Calculated properties

With WC, we obtain for NaCl-type cadmium telluride (remark: doubtful) an electronic DOS in a window of about ±0.4 eV centered on the Fermi energy of 0.384 states/eV per atom. Calculations on trigonal Ba6PNBi2 in No. 164 (1/1 SL) with PBE+D4 yield a ΔEf of -0.84 eV/atom. With r²SCAN, we obtain for tetragonal tungsten digermanide in No. 139 an electronic DOS in a window of about ±0.4 eV centered on the Fermi energy of 0.238 states/eV per atom. With LDA, we obtain for a freestanding sheet of Cd2AsBr (2L, θ = 180°, Cd atop Cd) (remark: doubtful) a WF of 4.81 eV. Calculations on hexagonal CoFe2Ni in No. 187 with PET-OMat-S (machine-learned potential) yield a bulk modulus B0 of 131 GPa. Calculations on trigonal Ga2AlP3 in No. 156 with PW91 yield a ΔEf of -0.51 eV/atom. With PET-OMat-S+D3(BJ) (machine-learned potential), we obtain for monoclinic ordered SnSe0.5S1.5 in No. 5 (remark: doubtful: it relaxed to a cell whose proportions differ from the given one's by over 8%) a volume per atom of 27.3 Å³/atom. Calculations on a freestanding sheet of tungsten diselenide (180°-twisted bilayer with Se in the hollow position) with HSE06@PBE yield a calculated min. direct gap of 2.299 eV. Calculations on tetragonal Co2SrAs2 in No. 139 with GGA-PBE yield a cell length a of 3.979 Å, a unit cell dimension c of 11.61 Å, a volumetric mass density of 6.418 g cm⁻³, a mean nearest-neighbour distance of 2.520 Å and an average distance between As and its 4 nearest neighbours of 2.330 Å. As measured, it has a = 3.947, c = 11.801 Å (295 K, laboratory powder X-ray diffraction). With r²SCAN, we obtain for monoclinic ordered Hf0.5Ti0.5TaN2 in No. 10 a volumetric mass density of 12.60 g cm⁻³, a mean nearest-neighbour distance of 2.183 Å, a cell length a of 5.365 Å, a lattice parameter b of 3.100 Å, a unit cell dimension c of 5.412 Å and a lattice parameter β (conventional cell) of 109.4 degrees. Calculations on a sheet of TaS2 with r2SCAN+D3(BJ) yield an electronic DOS in a window of about ±0.2 eV centered on the Fermi energy of 0.514 states/eV per atom. Calculations on trigonal ordered In0.75Ga0.25Te0.25Se0.25S0.5 in No. 156 (1/1 SL) with PBE+D3(BJ) yield a directionally averaged hole effective mass (harmonic mean) of 0.203 m_e. With LDA, we obtain for triclinic PtPdCoFeB4 in No. 1 (2/2 SL) a ΔEf of -0.27 eV/atom. With GGA-PBE, we obtain for CuPt-ordered Ga0.5Al0.5As in No. 160 a ΔEf of -0.41 eV/atom. Calculations on trigonal VMoTeSSe2 in No. 156 (2/2 SL) with LDA (remark: doubtful: it includes the strain energy of another functional's geometry) yield a ΔEf of -0.68 eV/atom. With GGA-PBE, we obtain for Ti4CoNiCu2 in P21/m (2 + 2 superlattice) a volumetric mass density of 6.461 g cm⁻³, a mean nearest-neighbour distance of 2.544 Å, a cell length a of 6.150 Å, a lattice parameter b of 3.081 Å, a unit cell dimension c of 11.83 Å and a lattice parameter β (conventional cell) of 90.29 degrees.